MoPt2-type Ni2V
functional: DFT-PBEsol
E_form: -0.26 eV per atom

tetragonal CdKSb [P4/nmm]
functional: PET-OMAD-S (machine-learned potential)
E_form: -0.40 eV per atom

B2NP [P3m1]
functional: PET-OMat-S (machine-learned potential)
E_form: -0.28 eV per atom

rhombohedral InN2Y [R-3m]
functional: PET-OMat-S+D3(BJ) (machine-learned potential)
E_form: -0.92 eV per atom

NbRh3 [Pm-3m]
functional: DFT (r2SCAN)
E_form: -0.58 eV per atom

trigonal C2HfNZr2 [P3m1]
functional: PET-OMAD-S (machine-learned potential)
E_form: -1.35 eV per atom

MgCdSe2 [R3m]
functional: DFT (LDA)
E_form: -0.89 eV per atom

trigonal MoNNb [P3m1]
functional: PET-OMat-S (machine-learned potential)
E_form: -0.47 eV per atom

tetragonal Pd2Ti [I4/mmm]
functional: DFT (r2SCAN)
E_form: -0.66 eV per atom

SrCu2Se2 [I4/mmm]
functional: DFT-PBEsol
E_form: -0.84 eV per atom

AlB2-type TaB2 [P6/mmm]
functional: DFT-PBEsol
E_form: -0.71 eV per atom
expt.: formation enthalpy = -209.2 kJ/mol, or -0.72274 eV/atom (298 K)

tetragonal yttrium orthotantalate [I-4m2]
functional: DFT-PBE
remark: doubtful: it includes the strain energy of another functional's geometry
E_form: -3.20 eV per atom
expt.: YTaO4 (M' monoclinic, P2/c): formation enthalpy = -2067 kJ/mol, or -3.571 eV/atom (powder, 298 K, oxide melt solution calorimetry with literature oxide enthalpies)

hexagonal CaCuN [P63/mmc]
functional: PET-MAD-S 1.6 (machine-learned potential)
E_form: -0.33 eV per atom

tetragonal Al2NbRu [I-4m2]
functional: DFT-PBE
E_form: -0.36 eV per atom

tetragonal C2VZr [P4/mmm]
functional: DFT-PBE
E_form: -0.50 eV per atom

tetragonal Si4VW [P4/mmm]
functional: DFT (r2SCAN)
E_form: -0.36 eV per atom